DFT results

the (10-10) AlCo surface (space group No. 166) (5.4-Å-thick slab) was studied in GGA-PBE, where its work function Φ equals 4.00 eV.
Within r²SCAN, the (110) surface of CsCl-type SiRu (space group Pm-3m) (6.2 Å film) is found to have a surface energy per unit area of 1.77 J m⁻².
Within SevenNet-0 (machine-learned potential), Al2Ga3NP4 (space group No. 160) is found to have a formation enthalpy of -0.43 eV per atom.
Within r²SCAN+D3(BJ), LiAlC (space group F-43m) is found to have an atomic volume of 9.7 A^3/atom.
Within rev-vdW-DF2, the (11-20) δ1-MoN surface (7.1-Å-thick slab) is found to have a work function Φ of 4.39 eV. Measurements on MoN (phase not stated) find a work function of 5.33 eV (capacitor top electrode material).
the (100) Cu3Ni2 surface (space group No. 12) (10.8-Å-thick slab) was studied in r²SCAN+rVV10 (remark: doubtful: it includes the strain energy of another functional's geometry), where its surface energy per unit area equals 2.60 J m⁻².
The (11-20) surface of MgZn2O3 (space group P3m1) (6.5 Å film) was studied in r²SCAN+D3(BJ)-ATM, where its conduction band minimum below the vacuum level equals 3.54 eV.
BiSbSe2Te (space group No. 12) was studied in SevenNet-0+D3(BJ) (machine-learned potential), where its bulk modulus B_0 equals 44 GPa. When BiSbSe2Te (alloy, R-3m) is measured, the bulk modulus is 46.5 GPa (high-pressure X-ray diffraction).